Computed values

When Al<sub>2</sub>In<sub>2</sub>YN<sub>5</sub> (Cm, No. 8) (+1% uniaxial strain along [010]) is calculated with CHGNet 0.3.0+D3(BJ) (machine-learned potential), the energy relative to the unstrained cell is 0.374 meV/atom and the uniaxial stress, positive in tension is 0.942 GPa. We ran PBEsol on a free-standing 2D crystal of ScGe<sub>2</sub>SbS<sub>5</sub> and found that its mean electron effective mass is 2.90 electron masses. When Sn2HfTiO6 (I4mm) (at 8 GPa) is calculated with r2SCAN, the calculated smallest direct gap is 2.284 eV. We ran rev-vdW-DF2 on SnAgLi<sub>2</sub> (F-43m, No. 216) and found that its volume is 18.1 Å³ per atom. As measured, it has a volume of 17.58 Å³/atom (diffraction). When a free-standing 2D crystal of ordered W<sub>0.5</sub>Mo<sub>0.5</sub>Se<sub>2</sub> (+2.4% biaxial strain in its plane) is calculated with GFN1-xTB (tight binding), the energy relative to the unstrained cell is 11.95 meV/atom and the mean in-plane stress, positive in tension is 2.392 N/m. When Sn<sub>4</sub>VS<sub>9</sub>Se (P3m1, No. 156) is calculated with PBE+D3(BJ), the density of states within about 0.4 eV of the Fermi level is 0.188 states/eV per atom, the spin polarisation near the Fermi level is 77.16 % and the largest spin moment on one atom is 1.230 μB. When fluorite titanium dioxide is calculated with GFN1-xTB (tight binding), the energy relative to the C2/m structure is 375.1 meV/atom. When AlB<sub>3</sub>N<sub>4</sub> (P-43m, No. 215) (+1.5% uniaxial strain along [111]) is calculated with r2SCAN, the calculated smallest direct gap is 4.102 eV.